With DFT-PBEsol, we obtain for HfNiSi (space group Pnma, #62) a calculated VBM–CBM gap of 0.00 eV.
With DFT-r2SCAN, we obtain for CrPS (space group Pmn21, #31) an atomic volume of 16.6 Å^3/atom.
With DFT-r2SCAN, we obtain for KSrOsO4 (space group P4/nmm, #129) an atomic volume of 14.2 Å^3/atom.
Calculations on CdZnCl4 (space group C2/m, #12) with r²SCAN+rVV10 yield an atomic volume of 24.1 Å^3/atom.
With DFT-r2SCAN, we obtain for NiIr4 (space group I4/m, #87) an atomic volume of 13.6 Å^3/atom.
Calculations on MnFeAsO5 (space group C2/c, #15) with a learned potential, on a structure that the potential relaxed and DFT didn't yield a MLIP-relaxed volume (no DFT relaxation) of 12.03 Å^3/atom, a MLIP formation energy (MLIP-relaxed structure, no DFT relaxation) of -1.760 eV atom⁻¹ and a machine-learned force field energy above the hull of competing phases (MLFF-optimised geometry, not optimised by DFT) of 41 meV atom⁻¹.
Calculations on CsB3O5 (space group Cc, #9) (start: r²SCAN) with GW (G₀W₀@r²SCAN) yield a calculated VBM–CBM gap of 8.49 eV. Measurements on CsB3O5 (P212121) find an optical gap of 7.42 eV (absorption edge).
With DFT-r2SCAN, we obtain for RbCuSe (space group P4/nmm, #129) a density of 5.08 g/cc, an energy above the convex hull of competing phases of 140 meV atom⁻¹ and a cohesive energy of the solid of 3.08 eV atom⁻¹.
With DFT-PBE, we obtain for WCr2MnB4 (space group Imm2, #44) (spin-restricted) an enthalpy of formation of -0.43 eV atom⁻¹.
With DFT-HSE06, we obtain for K2AgAuO4 (space group Immm, #71) a calculated VBM–CBM gap of 2.54 eV.
With DFT-r2SCAN, we obtain for CaAuGe (space group P-6m2, #187) an atomic volume of 21.2 Å^3/atom. Measurements on CaAuGe (Pnma) find a volume of 20.76 Å³/atom (diffraction).
Calculations on EuCu4Al8 (space group I4/mmm, #139) with DFT-r2SCAN yield a calculated VBM–CBM gap of 0.00 eV.
With r²SCAN+U+rVV10, we obtain for Mn2SbBr (space group P-3m1) a density of 5.06 g/cc.
Calculations on AgCuB2S4 (space group I-4) with DFT-r2SCAN yield a r2SCAN electronic dielectric constant of 7.52.
With optB88-vdW, we obtain for BeIn2Te4 (space group I-4, #82) a calculated direct band gap of 0.89 eV.
Calculations on RaBr2 (space group P-62m, #189) with r²SCAN+rVV10 yield an enthalpy of formation of -2.51 eV atom⁻¹.
With r²SCAN+rVV10, we obtain for RaBaSiS4 (space group Pnma) a density of 4.66 g/cc, an energy above the convex hull of competing phases of -9 meV atom⁻¹ and a cohesive energy of the solid of 4.91 eV atom⁻¹.
Calculations on RbFeO2 (space group I-42d) with r²SCAN+U yield a calculated direct band gap of 3.63 eV.
Calculations on Li2Si2O5 (space group Ccc2, #37) with DD-r²SCANH yield a calculated VBM–CBM gap of 9.69 eV.
With r²SCAN+rVV10, we obtain for Th2NCl2 (space group P-3m1, #164) a magnetization M of 0.00 μB/atom.
With r²SCANh, we obtain for Li3BiS4 (space group I-42m, #121) an atomic volume of 22.4 Å^3/atom.
With DFT-r2SCAN, we obtain for CsNa5S3 (space group Amm2, #38) a density of 2.62 g/cc, an energy above the convex hull of competing phases of 110 meV atom⁻¹ and a cohesive energy of the solid of 2.83 eV atom⁻¹.
Calculations on spinel ZnSc2S4 (gap: G0W0, wavelength: 480, thickness: 500) with r²SCAN+rVV10 with independent particles and G0W0's gap, where absorption reaches 1 per μm (remark: 1.06 eV above the gap) yield an optical absorption edge taken at α = 1 μm⁻¹ of 3.11 eV.
Calculations on Fe2O3 (space group P-1, #2) with r²SCAN+U yield a density of 4.83 g/cc and an energy above the convex hull of competing phases of 65 meV atom⁻¹. In the lab, Fe2O3 (hexagonal, R-3c) shows a density of 5.25 g/cm³ (298 K).